Simulation summary

| Compound | Symmetry | System | Functional | Remark | Result | measured |
|---|---|---|---|---|---|---|
| Sn3SiO8 | Immm | - | PET-OMat-S (machine-learned potential) | - | lowest optical-branch frequency at the BZ center (negative for an imaginary mode) 101.4 1/cm; direction-averaged lattice contribution to the thermal conductivity at 300 K 11.97 W m-1 K-1; average lattice thermal conductivity of the isotopically pure crystal at 300 K 12.24 W m-1 K-1 | - |
| Mg2Hg2Se3Te | P-4m2 | - | B1WC | - | calculated electronic band gap 1.0 eV | - |
| SrGeS2 | R-3m | - | DSH | - | calculated electronic band gap 2.5 eV | - |
| TiTaAlC | P63mc | - | PBEsol | - | density of states N(E) averaged over approximately EF ± 0.2 eV 0.342 states/eV per atom | - |
| ScY2AlO6 | C2/m | - | HSE06+BSE | - | index of refraction at 589 nm (excitons included) 2.082 | - |
| Bi4As2SeS3 | Cm | - | SevenNet-l3i5 (machine-learned potential) | - | formation energy -0.2 eV per atom | - |
| RhCdF6 | R-3 | - | PBEsol | - | calculated electronic band gap 0.0 eV | - |
| Ge5Si3 | Pm | - | r2SCAN+SOC | - | calculated direct band gap 0.484 eV | - |
| stannite CdCu2SiTe4 | - | +3% biaxial strain in the (110) plane | GW (G₀W₀@HSE06) | - | calculated electronic band gap 0.8 eV | - |
| BiNaF4 | I41/amd | on the lattice of AgBiF4 | PBEsol | without LO-TO splitting | highest-frequency Γ mode without LO–TO splitting 412 1/cm | - |
| AlScO3 | P21/m | - | r2SCAN | - | formation energy -3.6 eV per atom | - |
| AlZr3Ti2 | P4/mmm | - | PBEsol | doubtful | phonon contribution to the basal-plane electrical resistivity at 300 K 67.67 μΩ cm; phonon-induced electrical resistivity in the c direction at 300 K 135.0 μΩ cm; electron-phonon coupling parameter 1.309; mean free path of electrons at 300 K 1.356 nm | - |
| Cd3HgSe2Te2 | Amm2 | - | RS-DDH | - | calculated direct band gap 0.775 eV | - |
| HfTe2 | P63mc | - | r2SCAN+rVV10 | without LO-TO splitting | highest-frequency Γ mode without LO–TO splitting 188 1/cm | - |
| ZrWS4 | Cm | - | r2SCAN+D3(BJ) | - | average nearest-neighbor distance at the 6-coordinate W site 2.433 Å | - |
| TaMoCo6 | P-6m2 | on the lattice of TaMoRh6 | AM05 | doubtful | density of states N(E) averaged over approximately EF ± 0.2 eV 1.158 states/eV per atom; degree of spin polarisation around EF -43.67 %; largest local spin magnetic moment μ_spin 0.821 μB | - |
| Mg2NaInSe4 | Cm | - | HSE06 | - | formation energy -1.1 eV per atom | - |
| Mg3VO4 | P2/c | -1.2% biaxial strain in the (100) plane | HSE06 | - | calculated direct band gap 3.500 eV; largest local spin magnetic moment μ_spin 2.328 μB; E_strain 3.278 meV atom⁻¹; mean in-plane normal stress in the tension-positive convention -4.718 GPa | - |
| Ca4BaO5 | C2/m | - | SevenNet-0 (machine-learned potential) | - | atomic volume 16 Å^3/atom | - |
| Ge2Si | P-3m1 | -1.5% biaxial strain in the (0001) plane | GFN1-xTB (tight binding) | - | atomic volume 23 Å^3/atom | - |
| Rb2I2BrCl | P-1 | 2 + 2 superlattice | r2SCAN | - | average high-frequency dielectric constant 3.161; directionally averaged long-wavelength refractive index 1.778 | - |
| LaRhCo2 | R-3m | - | r2SCAN | without LO-TO splitting | highest-frequency Γ mode without LO–TO splitting 249 1/cm | - |
| PdKNa2Cl5F | Cm | - | r2SCAN | - | density of states N(E) averaged over approximately EF ± 0.2 eV 0.237 states/eV per atom | - |
| Al2ScYO6 | R-3 | - | PBEsol | - | electron effective mass m* 1.79 mₑ | - |
| Rb2KCsTe2 | P-3m1 | - | PBEsol | - | atomic volume 42 Å^3/atom | - |
| Pb4SSe2Te | R3m | - | HSE06 | - | calculated electronic band gap 0.9 eV | - |
| Bi2PbSrLi2 | P-3m1 | - | B1WC | - | calculated electronic band gap 0.5 eV | - |
| AgO | P42/mmc | - | PBEsol | without LO-TO splitting | highest-frequency Γ mode without LO–TO splitting 473 1/cm | - |
| orthorhombic TaLaO4 | - | -3% biaxial strain in the (100) plane | r2SCAN | without LO-TO splitting | highest-frequency Γ mode without LO–TO splitting 857 1/cm | unstrained TaLaO4 (P21/c): highest zone-centre phonon 832 cm⁻¹ (polycrystal, 97.5% dense, infrared reflectivity fit) |
| GeCd2Zn3O6 | R3 | - | PET-OMat-S (machine-learned potential) | - | VRH shear modulus G 21.06 GPa; Hill-averaged Young's modulus 58.77 GPa; elastic tensor component C11 144.8 GPa; elastic tensor component C12 81.89 GPa; elastic tensor component C13 66.31 GPa; elastic tensor component C33 126.8 GPa | - |
| Pt4Mn | I4/m | - | HSE06 | not the ground state | transverse elastic wave velocity in the polycrystal 2.105 km/s; elastic Debye temperature θD 283.7 K | - |
| Ni4TiSc | F-43m | - | r2SCAN+rVV10 | - | formation energy -0.4 eV per atom | - |